{"formula": "AgCo4", "sg": "I4/m", "case": "+3% biaxial strain in the (001) plane", "xc": "EAM (force field)", "volume [Å³/atom]": 13}
{"formula": "Ba2DyBiO6", "sg": "Fm-3m", "case": "at a pressure of 4 GPa", "expt.": "Ba2DyBiO6 (Fm-3m) at ambient pressure: volume = 15.81 Å³/atom (diffraction)", "xc": "PBEsol", "volume [Å³/atom]": 15}
{"formula": "NaClF", "sg": "I4/mmm", "xc": "BEEF-vdW", "volume [Å³/atom]": 19}
{"formula": "Sr2CuO3", "sg": "Immm", "case": "+3% biaxial strain in the (100) plane", "expt.": "unstrained Sr2CuO3 (Immm): volume = 14.54 Å³/atom (diffraction)", "xc": "PBEsol", "volume [Å³/atom]": 15}
{"formula": "TiCo2IrSi5", "sg": "P3m1", "case": "+0.5% biaxial strain parallel to (0001)", "xc": "SevenNet-0 (machine-learned potential)", "volume [Å³/atom]": 14}
{"formula": "RbUO3Cl", "sg": "P2_1/m", "case": "+2% strain applied along the [100] axis", "expt.": "unstrained RbUO3Cl (P21/m): volume = 20.88 Å³/atom (296 K, diffraction)", "xc": "PBEsol", "volume [Å³/atom]": 21}
{"formula": "IrGe2", "sg": "Fm-3m", "xc": "sX-LDA", "volume [Å³/atom]": 17}
{"formula": "VMo3B4", "sg": "Cmc2_1", "case": "Cmc21 ordering, 40% unlike pairs", "xc": "r2SCAN", "volume [Å³/atom]": 10}
{"formula": "TiIr3SiGe", "sg": "P-6m2", "xc": "MACE-MPA-0 (machine-learned potential)", "volume [Å³/atom]": 14}
{"formula": "SiSn", "sg": "I-4", "case": "+1.6% biaxial strain in the (001) plane", "xc": "HSE06", "volume [Å³/atom]": 27}
{"formula": "CoAgCuAl5", "sg": "P3m1", "xc": "r2SCAN", "volume [Å³/atom]": 15}
{"formula": "mitrofanovite Pt3Te4", "sg": "R-3m", "expt.": "volume = 23.21 Å³/atom (diffraction)", "xc": "PBEsol", "volume [Å³/atom]": 23}
{"formula": "Ga2Se3S2", "sg": "Cm", "xc": "PET-OMAD-S (machine-learned potential)", "volume [Å³/atom]": 23}
{"formula": "nickel germanide (NiGe)", "sg": "C2/m", "expt.": "NiGe (Pnma): volume = 13.40 Å³/atom (diffraction)", "xc": "r2SCAN", "volume [Å³/atom]": 13}
{"formula": "CrTa4VB6", "sg": "P2/m", "xc": "PBEsol", "volume [Å³/atom]": 11}
{"formula": "BaCa2Zn2CdIn", "sg": "R3m", "xc": "optB88-vdW", "volume [Å³/atom]": 29}
{"formula": "C8H20Cu2I2N4S4", "sg": "P-1", "expt.": "volume = 12.75 Å³/atom (296 K, diffraction)", "xc": "rVV10", "volume [Å³/atom]": 12}
{"formula": "Pt", "sg": "R-3m", "expt.": "Pt (Fm-3m): volume = 15.09 Å³/atom (diffraction)", "xc": "EAM (force field)", "volume [Å³/atom]": 15}
{"formula": "LaFeCN", "sg": "P4/nmm", "case": "at a pressure of 10 GPa", "xc": "r2SCAN", "volume [Å³/atom]": 12}
{"formula": "Ag2PbSnO4", "sg": "P-6m2", "case": "at a pressure of 12 GPa", "xc": "PET-OMAD-S (machine-learned potential)", "volume [Å³/atom]": 15}
{"formula": "CsAgS3", "sg": "C2/c", "case": "+1% biaxial strain in the (001) plane", "xc": "PET-OMat-S (machine-learned potential)", "volume [Å³/atom]": 31}
{"formula": "FeCo3Au3", "sg": "Cm", "xc": "EAM (force field)", "volume [Å³/atom]": 14}
{"formula": "Fe4Co4PtNi", "sg": "Amm2", "xc": "PBEsol", "volume [Å³/atom]": 11}
{"formula": "Hf2Zr2N3", "sg": "R3m", "xc": "r2SCAN", "volume [Å³/atom]": 13}